Relaxed structures from a DFT study of Ni on Mo's site in MoSe2 (P63/mmc)

They can include metastable forms and reference structures, such as a clean host or a free molecule. Learned potentials proposed many of the starting structures, and made any amorphous part.

A periodic cell (Mo17NiSe36, charge +1, net moment 3 μB), relaxed in HSE06 with forces of up to 0.21 eV/Å left:
54
Lattice="9.916 0 0 4.958 8.5875 0 0 0 13.0926" pbc="T T T"
Se 1.723 0.952 1.632
Se 4.992 0.953 1.585
Se 8.283 0.994 1.645
Se 3.325 3.857 1.626
Se 6.632 3.866 1.623
Se 4.995 6.734 1.615
Se 8.328 6.695 1.577
Se 11.579 6.695 1.598
Se 9.921 3.726 1.787
Ni 9.96 1.5 3.188
Mo 3.394 1.931 3.245
Mo 6.574 1.948 3.247
Mo 6.709 7.641 3.243
Mo 13.208 7.654 3.244
Mo 4.977 4.82 3.253
Mo 8.24 4.872 3.281
Mo 11.618 4.851 3.28
Mo 9.948 7.644 3.259
Se 1.684 0.989 4.828
Se 8.321 1.032 4.809
Se 4.991 0.96 4.917
Se 3.343 3.847 4.891
Se 6.617 3.858 4.899
Se 9.922 3.85 4.868
Se 4.996 6.746 4.878
Se 8.311 6.733 4.946
Se 11.596 6.728 4.925
Se 3.305 1.911 8.167
Se 6.612 1.911 8.167
Se 9.917 1.909 8.169
Se 4.958 4.775 8.168
Se 8.265 4.772 8.166
Se 11.568 4.772 8.165
Se 6.611 7.637 8.168
Se 9.918 7.636 8.169
Se 13.222 7.638 8.167
Mo 1.657 0.961 9.803
Mo 4.963 0.962 9.802
Mo 8.269 0.961 9.803
Mo 3.309 3.824 9.802
Mo 6.616 3.824 9.802
Mo 9.921 3.822 9.801
Mo 4.962 6.687 9.803
Mo 8.268 6.684 9.802
Mo 11.574 6.684 9.802
Se 3.306 1.912 11.437
Se 6.612 1.912 11.437
Se 9.917 1.912 11.437
Se 4.958 4.774 11.436
Se 8.266 4.771 11.437
Se 11.567 4.771 11.438
Se 6.612 7.635 11.437
Se 9.918 7.635 11.434
Se 13.221 7.636 11.438

A periodic cell (Mo17NiSe36), relaxed in HSE06 with forces of up to 0.12 eV/Å left:
54
Lattice="9.916 0 0 4.958 8.5875 0 0 0 13.0926" pbc="T T T"
Se 8.299 6.706 1.533
Se 1.739 0.902 1.598
Se 5.042 0.956 1.648
Se 3.329 3.83 1.622
Se 9.918 3.934 1.592
Se 11.61 6.756 1.646
Se 6.631 3.776 1.661
Se 4.932 6.706 1.659
Se 8.496 1.082 1.975
Ni 10.409 2.203 3.049
Mo 3.349 1.879 3.227
Mo 11.565 4.827 3.224
Mo 8.185 4.903 3.248
Mo 6.675 7.495 3.248
Mo 4.972 4.774 3.283
Mo 9.898 7.626 3.279
Mo 6.577 1.911 3.374
Mo 13.214 7.589 3.376
Se 1.549 0.958 4.722
Se 9.872 3.745 4.726
Se 4.906 0.938 4.939
Se 3.275 3.8 4.866
Se 6.625 3.835 4.937
Se 11.525 6.641 4.939
Se 4.982 6.669 4.941
Se 8.283 6.696 4.982
Se 8.065 0.829 5.134
Se 3.305 1.91 8.179
Se 6.614 1.914 8.178
Se 9.922 1.911 8.18
Se 4.96 4.771 8.183
Se 8.27 4.771 8.182
Se 11.572 4.77 8.179
Se 6.614 7.639 8.183
Se 9.921 7.638 8.181
Se 13.228 7.633 8.178
Mo 1.659 0.962 9.82
Mo 4.967 0.963 9.814
Mo 8.271 0.96 9.811
Mo 3.311 3.821 9.817
Mo 6.618 3.822 9.818
Mo 9.925 3.821 9.818
Mo 4.964 6.685 9.818
Mo 8.272 6.686 9.816
Mo 11.58 6.684 9.815
Se 8.267 4.772 11.45
Se 9.925 7.638 11.448
Se 3.311 1.91 11.454
Se 6.618 1.908 11.452
Se 9.916 1.909 11.454
Se 4.96 4.772 11.453
Se 11.574 4.774 11.453
Se 6.613 7.635 11.451
Se 13.225 7.639 11.452

A periodic cell (Mo17NiSe36, charge -1, net moment 1 μB), relaxed in HSE06 with forces of up to 0.11 eV/Å left:
54
Lattice="9.916 0 0 4.958 8.5875 0 0 0 13.0926" pbc="T T T"
Se 9.883 3.997 1.442
Se 4.971 0.945 1.612
Se 3.301 3.804 1.623
Se 6.561 3.832 1.599
Se 8.255 6.745 1.593
Se 11.587 6.747 1.6
Se 4.968 6.743 1.684
Se 1.605 1.007 1.801
Se 8.393 1.093 1.833
Mo 8.21 4.803 3.17
Mo 11.54 4.806 3.169
Mo 3.379 1.895 3.302
Mo 6.534 1.957 3.29
Mo 4.937 4.789 3.263
Mo 6.694 7.612 3.329
Mo 9.926 7.625 3.259
Mo 13.171 7.629 3.311
Ni 9.971 1.318 3.512
Se 9.89 3.565 4.611
Se 8.211 0.941 4.944
Se 3.253 3.837 4.867
Se 6.614 3.865 4.881
Se 8.327 6.601 4.911
Se 11.528 6.616 4.899
Se 4.962 6.681 4.921
Se 1.777 0.868 4.988
Se 4.984 0.926 4.957
Se 3.309 1.916 8.181
Se 6.609 1.917 8.181
Se 9.916 1.92 8.177
Se 4.955 4.777 8.18
Se 8.266 4.773 8.181
Se 11.564 4.774 8.18
Se 6.611 7.635 8.181
Se 9.917 7.637 8.183
Se 13.219 7.638 8.178
Mo 1.655 0.964 9.813
Mo 4.963 0.963 9.819
Mo 8.27 0.965 9.813
Mo 3.308 3.827 9.817
Mo 6.614 3.829 9.817
Mo 9.919 3.827 9.823
Mo 4.96 6.689 9.816
Mo 8.267 6.686 9.819
Mo 11.573 6.686 9.819
Se 3.303 1.912 11.454
Se 6.615 1.913 11.454
Se 9.916 1.912 11.454
Se 4.955 4.78 11.455
Se 8.26 4.776 11.459
Se 11.57 4.776 11.46
Se 6.608 7.642 11.453
Se 9.917 7.637 11.455
Se 13.222 7.643 11.454

A periodic cell (Mo17NiSe36, charge -2), relaxed in HSE06:
54
Lattice="9.916 0 0 4.958 8.5875 0 0 0 13.0926" pbc="T T T"
Se 9.893 3.965 1.434
Se 4.97 0.953 1.607
Se 3.325 3.829 1.615
Se 6.564 3.844 1.597
Se 8.264 6.74 1.596
Se 11.577 6.734 1.584
Se 4.97 6.761 1.686
Se 1.584 1.048 1.815
Se 8.359 1.078 1.826
Mo 8.22 4.787 3.165
Mo 11.578 4.807 3.174
Mo 3.393 1.947 3.293
Mo 6.52 1.978 3.29
Mo 4.948 4.809 3.261
Mo 6.709 7.627 3.319
Mo 9.929 7.623 3.254
Mo 13.138 7.618 3.31
Ni 9.929 1.282 3.502
Se 9.906 3.526 4.573
Se 8.179 0.93 4.942
Se 3.278 3.862 4.875
Se 6.62 3.882 4.885
Se 8.332 6.599 4.896
Se 11.517 6.61 4.907
Se 4.97 6.706 4.909
Se 1.761 0.9 4.963
Se 4.968 0.935 4.954
Se 3.309 1.923 8.181
Se 6.61 1.924 8.18
Se 9.917 1.927 8.174
Se 4.957 4.785 8.177
Se 8.267 4.78 8.18
Se 11.563 4.78 8.179
Se 6.612 7.642 8.178
Se 9.917 7.644 8.182
Se 13.22 7.644 8.177
Mo 1.655 0.971 9.813
Mo 4.963 0.969 9.82
Mo 8.27 0.972 9.813
Mo 3.308 3.834 9.817
Mo 6.613 3.836 9.817
Mo 9.918 3.833 9.825
Mo 4.961 6.695 9.816
Mo 8.267 6.691 9.819
Mo 11.573 6.691 9.819
Se 3.303 1.919 11.455
Se 6.616 1.92 11.455
Se 9.917 1.918 11.457
Se 4.957 4.788 11.458
Se 8.262 4.782 11.464
Se 11.568 4.782 11.464
Se 6.608 7.649 11.454
Se 9.918 7.642 11.457
Se 13.224 7.649 11.454

A periodic cell (Mo17NiSe36, charge -3, net moment 1 μB), relaxed in HSE06 with forces of up to 0.16 eV/Å left:
54
Lattice="9.916 0 0 4.958 8.5875 0 0 0 13.0926" pbc="T T T"
Se 9.9 3.987 1.438
Se 4.978 0.953 1.582
Se 3.296 3.807 1.635
Se 6.583 3.832 1.614
Se 8.261 6.763 1.593
Se 11.58 6.77 1.57
Se 4.964 6.729 1.68
Se 1.576 1.038 1.816
Se 8.365 1.07 1.825
Mo 8.249 4.834 3.166
Mo 11.546 4.874 3.178
Mo 3.408 1.886 3.294
Mo 6.515 1.936 3.291
Mo 4.945 4.786 3.26
Mo 6.687 7.596 3.317
Mo 9.931 7.649 3.256
Mo 13.152 7.598 3.312
Ni 9.927 1.268 3.504
Se 9.914 3.582 4.574
Se 3.251 3.845 4.854
Se 6.638 3.872 4.866
Se 8.331 6.623 4.904
Se 11.519 6.646 4.929
Se 4.962 6.675 4.912
Se 1.759 0.891 4.975
Se 4.975 0.935 4.979
Se 8.185 0.926 4.958
Se 3.309 1.923 8.175
Se 6.611 1.923 8.176
Se 9.918 1.929 8.17
Se 4.957 4.783 8.171
Se 8.268 4.779 8.174
Se 11.561 4.781 8.173
Se 6.611 7.64 8.176
Se 9.916 7.644 8.178
Se 13.221 7.646 8.173
Mo 1.656 0.972 9.81
Mo 4.963 0.969 9.816
Mo 8.27 0.974 9.812
Mo 3.308 3.834 9.814
Mo 6.613 3.835 9.815
Mo 9.917 3.835 9.824
Mo 4.961 6.691 9.815
Mo 8.267 6.689 9.818
Mo 11.572 6.693 9.817
Se 3.305 1.921 11.455
Se 6.614 1.92 11.456
Se 9.918 1.921 11.458
Se 4.957 4.785 11.46
Se 8.262 4.782 11.467
Se 11.567 4.784 11.465
Se 6.607 7.648 11.453
Se 9.918 7.643 11.457
Se 13.224 7.65 11.454

A periodic cell (Mo17NiSe36, charge -4), relaxed in HSE06 with forces of up to 0.10 eV/Å left:
54
Lattice="9.916 0 0 4.958 8.5875 0 0 0 13.0926" pbc="T T T"
Se 4.936 0.917 1.597
Se 8.236 0.895 1.603
Se 6.62 3.814 1.625
Se 9.931 3.925 1.592
Se 11.581 6.701 1.556
Se 8.267 6.757 1.646
Se 3.303 3.749 1.693
Se 5.035 6.657 1.673
Se 1.493 1.051 1.944
Ni 9.351 2.252 3.074
Mo 6.55 1.86 3.234
Mo 8.279 4.845 3.226
Mo 3.411 1.816 3.348
Mo 4.983 4.737 3.284
Mo 11.606 4.887 3.254
Mo 13.221 7.513 3.252
Mo 9.973 7.629 3.283
Mo 6.664 7.589 3.364
Se 8.421 0.97 4.726
Se 9.965 3.725 4.739
Se 3.292 3.798 4.9
Se 6.668 3.793 4.868
Se 4.978 6.631 4.93
Se 8.341 6.637 4.935
Se 5.056 0.909 4.978
Se 11.601 6.702 4.971
Se 1.803 0.852 5.082
Se 3.313 1.903 8.185
Se 6.631 1.897 8.188
Se 9.937 1.91 8.193
Se 4.966 4.768 8.183
Se 8.263 4.764 8.194
Se 11.586 4.765 8.185
Se 6.617 7.621 8.164
Se 9.93 7.628 8.189
Se 13.228 7.625 8.181
Mo 1.676 0.918 9.82
Mo 8.289 0.941 9.83
Mo 4.975 0.952 9.829
Mo 3.319 3.821 9.833
Mo 6.612 3.812 9.83
Mo 9.938 3.838 9.835
Mo 4.972 6.683 9.831
Mo 8.256 6.685 9.827
Mo 11.589 6.665 9.831
Se 3.309 1.897 11.472
Se 6.629 1.895 11.476
Se 9.941 1.903 11.464
Se 4.968 4.769 11.479
Se 8.258 4.772 11.466
Se 11.59 4.767 11.477
Se 6.62 7.633 11.49
Se 9.928 7.629 11.47
Se 13.229 7.629 11.477

A periodic cell (Mo17NiSe36, charge -2, net moment 2 μB), relaxed in HSE06 with forces of up to 0.11 eV/Å left:
54
Lattice="9.916 0 0 4.958 8.5875 0 0 0 13.0926" pbc="T T T"
Se 9.89 4.022 1.447
Se 4.992 0.941 1.559
Se 6.576 3.821 1.613
Se 8.252 6.773 1.598
Se 11.595 6.79 1.58
Se 3.259 3.783 1.654
Se 4.96 6.706 1.671
Se 1.605 1.018 1.8
Se 8.379 1.083 1.818
Mo 8.231 4.841 3.169
Mo 11.509 4.897 3.182
Mo 3.433 1.819 3.299
Mo 6.511 1.919 3.294
Mo 4.937 4.768 3.26
Mo 6.66 7.595 3.319
Mo 13.19 7.615 3.308
Mo 9.936 7.662 3.259
Ni 9.955 1.322 3.488
Se 9.906 3.644 4.623
Se 3.22 3.818 4.835
Se 8.219 0.949 4.944
Se 6.631 3.86 4.865
Se 8.319 6.633 4.904
Se 4.953 6.651 4.92
Se 11.539 6.668 4.925
Se 1.762 0.886 4.969
Se 4.995 0.918 5.008
Se 3.308 1.921 8.176
Se 6.611 1.922 8.178
Se 9.917 1.927 8.173
Se 4.955 4.782 8.174
Se 8.267 4.779 8.175
Se 11.562 4.78 8.174
Se 6.611 7.64 8.176
Se 9.916 7.643 8.18
Se 13.221 7.645 8.174
Mo 1.655 0.97 9.81
Mo 4.962 0.969 9.816
Mo 8.271 0.971 9.811
Mo 3.307 3.832 9.813
Mo 6.614 3.834 9.814
Mo 9.918 3.835 9.822
Mo 4.96 6.693 9.813
Mo 8.266 6.69 9.816
Mo 11.573 6.692 9.816
Se 3.303 1.918 11.453
Se 6.615 1.919 11.452
Se 9.917 1.919 11.454
Se 4.955 4.784 11.455
Se 8.26 4.782 11.461
Se 11.57 4.782 11.46
Se 6.607 7.646 11.451
Se 9.917 7.642 11.453
Se 13.223 7.648 11.452

A periodic cell (Mo17NiSe36, charge -2, net moment 4 μB), relaxed in HSE06 with forces of up to 0.18 eV/Å left:
54
Lattice="9.916 0 0 4.958 8.5875 0 0 0 13.0926" pbc="T T T"
Se 9.909 4.049 1.442
Se 4.965 0.949 1.597
Se 3.293 3.787 1.625
Se 6.613 3.798 1.625
Se 8.232 6.791 1.593
Se 11.607 6.785 1.595
Se 1.619 1.004 1.738
Se 4.959 6.704 1.658
Se 8.323 1.044 1.758
Mo 8.28 4.88 3.163
Mo 11.545 4.868 3.17
Mo 3.365 1.85 3.278
Mo 6.543 1.868 3.282
Mo 4.95 4.774 3.253
Mo 6.616 7.602 3.319
Mo 13.219 7.613 3.315
Mo 9.919 7.657 3.253
Ni 9.931 1.438 3.549
Se 9.907 3.697 4.661
Se 3.247 3.817 4.839
Se 6.662 3.832 4.836
Se 4.963 0.929 4.943
Se 4.957 6.64 4.931
Se 8.302 6.65 4.905
Se 11.543 6.657 4.905
Se 1.788 0.877 5.029
Se 8.144 0.9 5.029
Se 3.308 1.92 8.176
Se 6.61 1.919 8.176
Se 9.917 1.924 8.174
Se 4.958 4.778 8.177
Se 8.266 4.778 8.176
Se 11.565 4.778 8.175
Se 6.611 7.639 8.175
Se 9.915 7.642 8.179
Se 13.222 7.642 8.174
Mo 1.656 0.966 9.811
Mo 4.962 0.968 9.816
Mo 8.268 0.968 9.811
Mo 3.307 3.829 9.816
Mo 6.615 3.828 9.816
Mo 9.919 3.833 9.822
Mo 4.961 6.691 9.816
Mo 8.265 6.69 9.817
Mo 11.574 6.69 9.815
Se 3.302 1.915 11.456
Se 6.615 1.915 11.456
Se 9.917 1.917 11.454
Se 4.958 4.78 11.456
Se 8.261 4.781 11.46
Se 11.571 4.782 11.46
Se 6.608 7.646 11.454
Se 9.918 7.641 11.454
Se 13.224 7.647 11.454

A periodic cell (Mo17NiSe36), relaxed in HSE06 with forces of up to 0.11 eV/Å left:
54
Lattice="9.916 0 0 4.958 8.5875 0 0 0 13.0926" pbc="T T T"
Se 4.963 0.927 1.57
Se 6.609 3.822 1.637
Se 4.96 6.677 1.636
Se 8.295 6.697 1.575
Se 11.546 6.7 1.582
Se 1.621 0.966 1.745
Se 3.289 3.811 1.653
Se 8.328 1.002 1.775
Se 9.905 3.767 1.753
Mo 3.405 1.877 3.272
Mo 6.504 1.916 3.271
Ni 9.968 1.923 3.266
Mo 4.958 4.77 3.269
Mo 8.199 4.873 3.272
Mo 11.589 4.868 3.271
Mo 6.667 7.537 3.268
Mo 13.184 7.55 3.269
Mo 9.916 7.639 3.271
Se 1.62 0.969 4.795
Se 8.328 0.999 4.767
Se 9.902 3.782 4.799
Se 3.291 3.812 4.888
Se 6.608 3.823 4.904
Se 4.96 6.677 4.902
Se 4.963 0.924 4.972
Se 8.292 6.7 4.965
Se 11.548 6.7 4.958
Se 3.303 1.908 8.179
Se 6.612 1.909 8.179
Se 9.915 1.908 8.178
Se 4.956 4.77 8.18
Se 8.263 4.769 8.179
Se 11.567 4.769 8.178
Se 6.609 7.635 8.18
Se 9.917 7.636 8.183
Se 13.221 7.635 8.178
Mo 1.654 0.959 9.815
Mo 4.962 0.96 9.816
Mo 8.268 0.959 9.815
Mo 3.307 3.82 9.815
Mo 6.614 3.82 9.816
Mo 9.919 3.818 9.815
Mo 4.961 6.683 9.815
Mo 8.266 6.683 9.815
Mo 11.574 6.682 9.815
Se 9.917 7.633 11.447
Se 3.303 1.908 11.452
Se 6.612 1.908 11.452
Se 9.915 1.908 11.452
Se 4.956 4.77 11.451
Se 8.264 4.769 11.451
Se 11.567 4.769 11.452
Se 6.609 7.634 11.451
Se 13.222 7.635 11.452

A periodic cell (Mo17NiSe36, net moment 4 μB), relaxed in HSE06:
54
Lattice="9.916 0 0 4.958 8.5875 0 0 0 13.0926" pbc="T T T"
Se 4.963 0.94 1.605
Se 3.284 3.809 1.646
Se 6.616 3.823 1.641
Se 4.962 6.676 1.639
Se 8.284 6.697 1.601
Se 11.555 6.695 1.606
Se 1.636 0.941 1.682
Se 8.333 0.993 1.726
Se 9.895 3.826 1.671
Mo 3.347 1.885 3.269
Mo 6.558 1.908 3.271
Ni 9.9 1.859 3.269
Mo 4.949 4.763 3.27
Mo 8.247 4.838 3.27
Mo 11.564 4.823 3.27
Mo 6.655 7.582 3.271
Mo 9.919 7.638 3.27
Mo 13.193 7.585 3.269
Se 8.334 0.994 4.813
Se 1.634 0.94 4.856
Se 4.962 0.938 4.935
Se 3.284 3.808 4.894
Se 6.616 3.822 4.9
Se 9.896 3.826 4.87
Se 4.962 6.675 4.901
Se 8.284 6.695 4.939
Se 11.556 6.695 4.934
Se 3.305 1.909 8.179
Se 6.613 1.909 8.18
Se 9.917 1.911 8.18
Se 4.958 4.772 8.181
Se 8.264 4.772 8.179
Se 11.568 4.771 8.179
Se 6.61 7.635 8.18
Se 9.917 7.635 8.183
Se 13.223 7.636 8.18
Mo 1.656 0.959 9.816
Mo 4.962 0.961 9.816
Mo 8.27 0.96 9.816
Mo 3.308 3.821 9.816
Mo 6.616 3.821 9.816
Mo 9.92 3.822 9.816
Mo 4.963 6.685 9.816
Mo 8.266 6.683 9.816
Mo 11.574 6.683 9.816
Se 9.917 7.634 11.449
Se 3.305 1.909 11.453
Se 6.613 1.909 11.452
Se 9.918 1.91 11.452
Se 4.958 4.771 11.451
Se 8.264 4.771 11.452
Se 11.568 4.771 11.453
Se 6.611 7.635 11.452
Se 13.222 7.636 11.452

A periodic cell (Mo17NiSe36, charge -1, net moment 3 μB), relaxed in HSE06 with forces of up to 0.15 eV/Å left:
54
Lattice="9.916 0 0 4.958 8.5875 0 0 0 13.0926" pbc="T T T"
Se 9.903 4.055 1.436
Se 4.966 0.951 1.6
Se 3.289 3.792 1.629
Se 6.613 3.808 1.626
Se 8.242 6.788 1.592
Se 11.596 6.785 1.59
Se 4.958 6.695 1.66
Se 1.567 1.018 1.802
Se 8.374 1.061 1.806
Mo 8.277 4.869 3.168
Mo 11.54 4.861 3.171
Mo 3.372 1.865 3.298
Mo 6.545 1.892 3.294
Mo 4.949 4.766 3.26
Mo 6.631 7.587 3.318
Mo 13.205 7.6 3.314
Mo 9.921 7.655 3.257
Ni 9.929 1.36 3.508
Se 9.905 3.668 4.641
Se 3.244 3.828 4.851
Se 6.659 3.845 4.85
Se 4.956 6.636 4.933
Se 8.31 6.648 4.912
Se 11.533 6.651 4.911
Se 1.739 0.885 4.981
Se 4.97 0.928 4.966
Se 8.21 0.921 4.962
Se 3.307 1.921 8.177
Se 6.611 1.921 8.178
Se 9.917 1.926 8.175
Se 4.957 4.78 8.176
Se 8.267 4.779 8.177
Se 11.564 4.78 8.176
Se 6.611 7.64 8.178
Se 9.916 7.642 8.181
Se 13.222 7.643 8.176
Mo 1.655 0.969 9.81
Mo 4.962 0.969 9.815
Mo 8.27 0.97 9.81
Mo 3.308 3.831 9.813
Mo 6.614 3.832 9.813
Mo 9.919 3.833 9.82
Mo 4.961 6.692 9.813
Mo 8.266 6.691 9.815
Mo 11.574 6.692 9.815
Se 6.608 7.647 11.45
Se 9.917 7.644 11.45
Se 13.224 7.647 11.45
Se 3.303 1.917 11.451
Se 6.615 1.917 11.45
Se 9.917 1.919 11.451
Se 4.957 4.782 11.452
Se 8.26 4.782 11.454
Se 11.571 4.782 11.454

A periodic cell (Mo17NiSe36, charge +1, net moment 1 μB), relaxed in HSE06 with forces of up to 0.23 eV/Å left:
54
Lattice="9.916 0 0 4.958 8.5875 0 0 0 13.0926" pbc="T T T"
Se 1.736 0.936 1.611
Se 4.993 0.951 1.576
Se 8.261 0.966 1.615
Se 3.314 3.857 1.638
Se 6.638 3.871 1.624
Se 4.996 6.719 1.608
Se 8.334 6.683 1.582
Se 11.567 6.688 1.593
Se 9.933 3.684 1.853
Ni 9.945 1.45 3.127
Mo 3.403 1.934 3.242
Mo 6.572 1.952 3.241
Mo 6.703 7.629 3.231
Mo 13.206 7.649 3.233
Mo 4.976 4.819 3.256
Mo 8.24 4.867 3.298
Mo 11.613 4.88 3.311
Mo 9.948 7.65 3.261
Se 1.676 0.998 4.806
Se 8.336 1.039 4.785
Se 4.992 0.962 4.918
Se 3.345 3.84 4.899
Se 6.615 3.854 4.906
Se 9.937 3.913 4.908
Se 4.996 6.747 4.87
Se 8.302 6.749 4.949
Se 11.603 6.765 4.942
Se 3.305 1.912 8.167
Se 6.613 1.912 8.168
Se 9.917 1.909 8.169
Se 4.959 4.777 8.168
Se 8.266 4.773 8.166
Se 11.567 4.773 8.164
Se 6.61 7.638 8.169
Se 9.918 7.638 8.17
Se 13.223 7.639 8.168
Mo 1.657 0.962 9.805
Mo 4.963 0.963 9.802
Mo 8.27 0.962 9.805
Mo 3.309 3.825 9.801
Mo 6.616 3.825 9.801
Mo 9.921 3.823 9.8
Mo 4.963 6.688 9.804
Mo 8.268 6.685 9.801
Mo 11.574 6.685 9.801
Se 3.307 1.914 11.437
Se 6.611 1.914 11.437
Se 9.918 1.914 11.438
Se 4.958 4.774 11.436
Se 8.267 4.772 11.437
Se 11.567 4.772 11.437
Se 6.613 7.636 11.438
Se 9.918 7.636 11.434
Se 13.221 7.636 11.438

A periodic cell (Mo17NiSe36, charge +2), relaxed in DD-RSH-CAM with forces of up to 0.18 eV/Å left:
54
Lattice="9.916 0 0 4.958 8.5875 0 0 0 13.0926" pbc="T T T"
Se 8.289 6.705 1.529
Se 4.969 0.936 1.599
Se 6.605 3.812 1.622
Se 4.962 6.658 1.611
Se 11.548 6.697 1.593
Se 1.685 0.88 1.691
Se 3.276 3.801 1.655
Se 9.865 3.887 1.692
Se 8.404 1.014 1.865
Mo 3.361 1.848 3.274
Mo 6.523 1.942 3.284
Ni 10.373 2.184 3.273
Mo 4.964 4.769 3.273
Mo 8.153 4.925 3.27
Mo 11.543 4.856 3.272
Mo 6.681 7.458 3.274
Mo 13.215 7.528 3.262
Mo 9.907 7.633 3.273
Se 8.395 1.033 4.681
Se 1.677 0.877 4.851
Se 3.273 3.804 4.891
Se 6.605 3.823 4.931
Se 9.871 3.893 4.855
Se 4.954 6.663 4.927
Se 11.556 6.705 4.947
Se 4.957 0.933 4.952
Se 8.294 6.695 5.016
Se 3.31 1.912 8.184
Se 6.622 1.907 8.179
Se 9.915 1.909 8.184
Se 4.957 4.772 8.185
Se 8.264 4.772 8.188
Se 11.576 4.776 8.184
Se 6.612 7.634 8.189
Se 9.926 7.639 8.189
Se 13.225 7.64 8.181
Mo 1.659 0.966 9.819
Mo 4.973 0.965 9.815
Mo 8.271 0.96 9.819
Mo 3.312 3.822 9.819
Mo 6.618 3.82 9.817
Mo 9.928 3.82 9.818
Mo 4.963 6.686 9.82
Mo 8.273 6.687 9.818
Mo 11.584 6.689 9.822
Se 8.265 4.771 11.448
Se 6.613 7.633 11.449
Se 9.925 7.639 11.448
Se 3.313 1.911 11.453
Se 6.619 1.908 11.456
Se 9.916 1.908 11.453
Se 4.959 4.769 11.453
Se 11.574 4.772 11.454
Se 13.226 7.643 11.459

A periodic cell (Mo17NiSe36, charge +2), relaxed in DD-RSH-CAM with forces of up to 0.13 eV/Å left:
54
Lattice="9.916 0 0 4.958 8.5875 0 0 0 13.0926" pbc="T T T"
Se 1.708 0.881 1.645
Se 4.967 0.94 1.591
Se 6.614 3.821 1.635
Se 9.876 3.903 1.641
Se 4.966 6.673 1.635
Se 8.31 6.706 1.565
Se 11.562 6.691 1.602
Se 8.286 0.963 1.731
Se 3.297 3.811 1.652
Mo 3.373 1.869 3.272
Mo 6.526 1.911 3.273
Ni 10.294 2.133 3.273
Mo 4.954 4.765 3.272
Mo 11.571 4.84 3.272
Mo 8.2 4.887 3.274
Mo 6.682 7.526 3.27
Mo 9.92 7.641 3.272
Mo 13.195 7.56 3.273
Se 8.281 0.963 4.815
Se 1.706 0.884 4.899
Se 3.295 3.815 4.891
Se 6.612 3.824 4.91
Se 9.874 3.906 4.903
Se 4.965 6.674 4.91
Se 11.56 6.694 4.942
Se 4.964 0.941 4.954
Se 8.306 6.71 4.978
Se 3.31 1.913 8.188
Se 6.618 1.911 8.186
Se 9.921 1.911 8.188
Se 4.962 4.774 8.189
Se 8.268 4.774 8.189
Se 11.574 4.774 8.187
Se 6.614 7.637 8.19
Se 9.923 7.639 8.191
Se 13.228 7.639 8.186
Mo 1.664 0.962 9.82
Mo 4.969 0.964 9.82
Mo 8.275 0.964 9.819
Mo 3.315 3.825 9.819
Mo 6.622 3.823 9.818
Mo 9.926 3.824 9.818
Mo 4.967 6.688 9.82
Mo 8.274 6.689 9.819
Mo 11.583 6.687 9.819
Se 4.963 4.772 11.449
Se 8.268 4.771 11.447
Se 9.925 7.636 11.447
Se 3.31 1.911 11.451
Se 6.619 1.911 11.452
Se 9.921 1.911 11.451
Se 11.575 4.772 11.451
Se 6.616 7.637 11.45
Se 13.227 7.638 11.452

A periodic cell (Mo17NiSe36, charge +1, net moment 3 μB), relaxed in DD-RSH-CAM:
54
Lattice="9.916 0 0 4.958 8.5875 0 0 0 13.0926" pbc="T T T"
Se 1.791 0.903 1.579
Se 4.993 0.943 1.574
Se 8.223 0.961 1.609
Se 3.316 3.846 1.637
Se 6.639 3.861 1.633
Se 4.993 6.717 1.617
Se 8.335 6.707 1.562
Se 11.578 6.709 1.578
Se 9.918 3.821 1.796
Ni 9.981 1.538 3.161
Mo 3.409 1.91 3.245
Mo 6.713 7.592 3.246
Mo 13.202 7.61 3.249
Mo 6.553 1.934 3.251
Mo 4.977 4.817 3.259
Mo 8.235 4.923 3.284
Mo 11.62 4.897 3.284
Mo 9.95 7.647 3.262
Se 8.281 1.017 4.826
Se 1.731 0.963 4.856
Se 4.987 0.954 4.93
Se 3.331 3.835 4.885
Se 6.625 3.851 4.895
Se 9.918 3.926 4.859
Se 4.995 6.726 4.886
Se 8.315 6.748 4.97
Se 11.593 6.743 4.957
Se 3.304 1.911 8.168
Se 6.613 1.91 8.167
Se 9.916 1.909 8.168
Se 4.956 4.773 8.166
Se 8.266 4.77 8.165
Se 11.565 4.77 8.164
Se 6.61 7.636 8.168
Se 9.918 7.638 8.17
Se 13.222 7.638 8.166
Mo 1.656 0.961 9.805
Mo 4.964 0.963 9.802
Mo 8.27 0.96 9.805
Mo 3.307 3.825 9.802
Mo 6.616 3.825 9.8
Mo 9.921 3.821 9.802
Mo 4.962 6.686 9.801
Mo 8.268 6.682 9.8
Mo 11.574 6.682 9.801
Se 3.306 1.912 11.437
Se 6.612 1.913 11.437
Se 9.917 1.912 11.44
Se 4.957 4.773 11.437
Se 8.265 4.771 11.439
Se 11.565 4.771 11.44
Se 6.611 7.632 11.435
Se 9.918 7.634 11.433
Se 13.221 7.634 11.438

A periodic cell (Mo17NiSe36), relaxed in DD-RSH-CAM:
54
Lattice="9.916 0 0 4.958 8.5875 0 0 0 13.0926" pbc="T T T"
Se 8.297 6.704 1.525
Se 1.739 0.899 1.596
Se 5.045 0.954 1.644
Se 3.322 3.828 1.618
Se 9.913 3.934 1.594
Se 11.61 6.759 1.643
Se 6.63 3.779 1.66
Se 4.934 6.705 1.658
Se 8.466 1.064 1.939
Ni 10.406 2.197 3.08
Mo 3.358 1.875 3.226
Mo 11.565 4.836 3.224
Mo 8.184 4.908 3.248
Mo 6.681 7.494 3.246
Mo 4.969 4.772 3.28
Mo 9.896 7.625 3.276
Mo 6.577 1.906 3.37
Mo 13.209 7.593 3.373
Se 1.577 0.946 4.747
Se 9.874 3.771 4.751
Se 4.908 0.936 4.938
Se 3.274 3.799 4.864
Se 6.624 3.836 4.935
Se 11.525 6.644 4.939
Se 4.982 6.669 4.938
Se 8.281 6.695 4.984
Se 8.077 0.838 5.124
Se 3.306 1.91 8.179
Se 6.614 1.914 8.177
Se 9.922 1.911 8.179
Se 4.959 4.771 8.182
Se 8.269 4.771 8.182
Se 11.572 4.771 8.179
Se 6.613 7.639 8.183
Se 9.922 7.638 8.181
Se 13.227 7.633 8.177
Mo 1.66 0.962 9.82
Mo 4.967 0.964 9.815
Mo 8.271 0.96 9.811
Mo 3.311 3.821 9.817
Mo 6.618 3.822 9.819
Mo 9.925 3.821 9.818
Mo 4.964 6.685 9.818
Mo 8.272 6.686 9.817
Mo 11.58 6.685 9.815
Se 9.925 7.638 11.449
Se 3.311 1.91 11.455
Se 6.618 1.908 11.453
Se 9.916 1.909 11.455
Se 4.96 4.772 11.454
Se 8.267 4.772 11.451
Se 11.574 4.774 11.454
Se 6.613 7.635 11.452
Se 13.225 7.639 11.454
